{"compound": "zinc-blende boron phosphide", "space_group": "F-43m, No. 216", "method": "DFT-PBEsol", "GH [GPa]": 163.6, "Young's modulus E in the Hill approximation [GPa]": 371.2, "elastic stiffness coefficient c11 [GPa]": 346.2, "elastic stiffness coefficient c12 [GPa]": 80.78, "elastic stiffness coefficient c44 [GPa]": 188.2, "polycrystalline Poisson's ratio ν (Hill average)": 0.135, "measured": "shear modulus 136 GPa, Young's modulus 324 GPa, C11 315 GPa (zincblende), C12 83 GPa (single crystal, picosecond interferometry at room temperature), C44 160 GPa (zincblende, 298 K, Brillouin scattering), Poisson's ratio 0.19"}
{"compound": "Zn5S4Se", "space_group": "R3m", "method": "HSE03", "computed Eg [eV]": 2.45}
{"compound": "ZnSb₂S", "space_group": "R3m, No. 160", "method": "PET-OMAD-S+D3(BJ) (machine-learned potential)", "elastic stiffness coefficient c44 [GPa]": 11.42, "polycrystalline Poisson's ratio ν (Hill average)": 0.301}
{"compound": "chalcopyrite silver indium telluride", "system": "uniaxial [110] strain of +2.25%, laterally clamped", "method": "DFT-PBEsol", "elastic strain energy [meV/atom]": 3.400, "uniaxial normal stress (compression negative) [GPa]": 1.448}
{"compound": "CaAu₂Ge₂", "space_group": "I4/mmm, No. 139", "method": "OFR2", "enthalpy of formation [eV per atom]": -0.44}
{"compound": "ZnSe (zinc(II) selenide)", "space_group": "P3m1, No. 156", "system": "+2% (0001) biaxial strain", "method": "DFT-r2SCAN", "elastic strain energy [meV/atom]": 7.365, "mean biaxial stress (tension positive) [GPa]": 2.519}
{"compound": "Hf₄SnPbAs₆", "space_group": "I-42m, No. 121", "system": "-0.8% (100) biaxial strain", "method": "DFT-r2SCAN", "elastic strain energy [meV/atom]": 2.147, "mean biaxial stress (tension positive) [GPa]": -2.185}
{"compound": "YbLu₃Co₈", "space_group": "P-4m2, No. 115", "method": "HISS", "computed Eg [eV]": 0.00}